Calculated properties

r2SCAN+rVV10 run on Hf2CaSrO6 [P4mm, #99] (remark: doubtful: it includes the strain energy of another functional's geometry) finished: formation energy from the elements = -3.71 eV per atom
PBEsol+D3(BJ) run on Li2ZnGeO4 [C2/m] finished: formation energy from the elements = -1.91 eV per atom
DFT (LDA) run on Zn2Cd3CuO6 [P3m1, #156] (remark: doubtful: it includes the strain energy of another functional's geometry) finished: formation energy from the elements = -1.09 eV per atom
PBE+D3 run on AlGa2InSe6 [Cm, #8] finished: formation energy from the elements = -0.54 eV per atom
DFT (PBE) run on TlCsCl2 [P-3m1, #164] finished: formation energy from the elements = -1.49 eV per atom
DFT (PBEsol) run on Hg7SeSTe5 [Cm, #8] (remark: doubtful: it includes the strain energy of another functional's geometry) finished: formation energy from the elements = -0.17 eV per atom
PET-MAD-S 1.6 (machine-learned potential) run on PbGe2Te3 [P-3m1, #164] finished: formation energy from the elements = -0.17 eV per atom
rev-vdW-DF2 run on CuCo [Cmmm, #65] (remark: doubtful: it includes the strain energy of another functional's geometry) finished: formation energy from the elements = 0.20 eV per atom
DFT (PBEsol) run on HfPbLa2O6 [R-3, #148] (remark: doubtful: it includes the strain energy of another functional's geometry) finished: formation energy from the elements = -3.02 eV per atom
LAK run on Cu2SnS3 [Cc] (remark: doubtful: it includes the strain energy of another functional's geometry) finished: formation energy from the elements = -0.50 eV per atom [measured: formation enthalpy = -263.8 kJ/mol, or -0.4557 eV/atom (powder, measured enthalpy of 2CuS + SnS reaction)]
DFT (PBEsol) run on Be3P2 [Ia-3] finished: formation energy from the elements = -0.25 eV per atom
DFT (LDA) run on LiTlOS [P4/nmm, #129] finished: formation energy from the elements = -0.77 eV per atom
PW91 run on WNbTa2S8 [P2/m, #10] finished: formation energy from the elements = -0.87 eV per atom
SevenNet-l3i5 (machine-learned potential) run on AlGa3P2As2 [P-4m2, #115] finished: formation energy from the elements = -0.44 eV per atom
PBE+D3 run on Al2GaP3 [Cmc2_1, #36], Cmc21 configuration, 44% heteroatomic pairs (remark: doubtful: it includes the strain energy of another functional's geometry) finished: formation energy from the elements = -0.60 eV per atom
DFT (r2SCAN) run on VLiP3O10H [C2, #5] (remark: doubtful: it includes the strain energy of another functional's geometry) finished: formation energy from the elements = -2.26 eV per atom